With HSE, we obtain for Mg3Y2La (#123) a volume per atom of 29.1 Å^3/atom.
Calculations on AlGa3PAsSb2 (#6) with SevenNet-0 (machine-learned potential) yield an E_f of -0.26 eV atom⁻¹.
With r²SCAN, we obtain for Fe2Co3Pt (P4mm) a magnetic moment of 2.02 Bohr magnetons per atom.
With GGA-PBEsol, we obtain for Ti6N (P-31m) an elastic stiffness coefficient c33 of 249.3 GPa, an elastic stiffness coefficient c44 of 63.17 GPa, a Poisson's ratio (Hill) of 0.289, a v_L (polycrystal) of 6.971 km s⁻¹, a speed of sound (shear waves, polycrystal) of 3.796 km s⁻¹ and a Debye temperature from elastic constants of 511.7 K.
With LDA, we obtain for CaSnO3 (R-3) (-3% uniaxial strain along [11-20]) a computed min. direct gap of 3.403 eV.
Calculations on CdSnZn2Te4 (#12) with r²SCAN yield an E_f of -0.29 eV atom⁻¹.
With MGGAC, we obtain for HgGaSSe (#160) a DOS within ~0.2 eV of E_F of 0.584 states/eV per atom.
With MS2, we obtain for Cu2BrI (#101) an orientationally averaged effective hole mass (harmonic average) of 0.814 m₀.
With TASK, we obtain for NaLiSe (#216) (remark: doubtful) an orientationally averaged effective hole mass (harmonic average) of 0.995 m₀.
With GGA-PBEsol, we obtain for InHF2 (#12) a volume per atom of 18.6 Å^3/atom.
Calculations on HfPdZnSi2 (#119) with GGA-PBEsol yield an ab-plane ρ × λ of 22.18 10⁻¹⁶ Ω m², a product of resistivity and electron mean free path along the c direction of 31.31 10⁻¹⁶ Ω m², a Poisson's ratio (Hill) of 0.348, a v_L (polycrystal) of 5.060 km s⁻¹, a speed of sound (shear waves, polycrystal) of 2.443 km s⁻¹ and a Debye temperature from elastic constants of 331.1 K.
With GGA-PBEsol, we obtain for TiPdTe4 (#164) a modulus of rigidity (Hill average) of 24.63 GPa, a Young's modulus (Voigt–Reuss–Hill average) of 62.91 GPa, an elastic stiffness coefficient c11 of 98.26 GPa, an elastic stiffness coefficient c12 of 35.69 GPa, an elastic stiffness coefficient c13 of 27.84 GPa and an elastic stiffness coefficient c33 of 59.55 GPa.
With optB86b-vdW, we obtain for Na2AgAuF4 (#6) a DOS within ~0.4 eV of E_F of 0.246 states/eV per atom.
With LDA, we obtain for GaGeSb (#166) an E_f of -0.01 eV atom⁻¹.
With r²SCAN, we obtain for AlB4N5 (#119) a lowest optical phonon frequency at Γ (imaginary shown as negative) of 256.9 cm⁻¹, an average high-frequency dielectric constant of 4.535, a zero-frequency electronic refractive index (directional average) of 2.130 and an optical birefringence (extraordinary minus ordinary) of 0.004.
Calculations on SnSi5 (#119) with MS2 yield an orientationally averaged effective hole mass (harmonic average) of 0.230 m₀.
With r²SCAN, we obtain for AgAsN2 (I-42d) a volume per atom of 12.8 Å^3/atom.
Calculations on Ta3VC2Si2 (Pm) with r2SCAN+D3(BJ) (remark: doubtful: the average over energy may be far from the value at the Fermi level itself, and can even change the other way) yield a DOS within ~0.2 eV of E_F of 0.466 states/eV per atom.
With MACE-MPA-0 (machine-learned potential), we obtain for Sc3TiSn2N2 (P3m1) a modulus of rigidity (Hill average) of 72.02 GPa, a Young's modulus (Voigt–Reuss–Hill average) of 176.8 GPa, an elastic stiffness coefficient c11 of 206.4 GPa, an elastic stiffness coefficient c12 of 68.81 GPa, an elastic stiffness coefficient c13 of 53.86 GPa and an elastic stiffness coefficient c33 of 207.9 GPa.
Calculations on BiSbOS2 (P4/nmm) (+3% biaxial strain in the (001) plane, other dimensions held) with r2SCAN+D3(BJ) yield a mean nearest-neighbour (NN) spacing of 2.469 Å, a shortest O nearest-neighbour distance of 2.355 Å and a distance from oxygen to the furthest atom in its first coordination sphere of 2.355 Å.
Calculations on RbSiH2 (#5) with HSE yield a bulk modulus B_0 of 9 GPa.
In experiments on Ge (Fd-3m), the volume is 22.63 Å³/atom (diffraction). Calculations on Ge (#166) with vdW-DF yield a volume per atom of 22.4 Å^3/atom.
With r²SCAN, we obtain for K2BeGeTe4 (#82) an E_f of -0.67 eV atom⁻¹.
With optPBE-vdW, we obtain for RbPS2 (#9) (remark: doubtful) an orientationally averaged effective hole mass (harmonic average) of 1.722 m₀.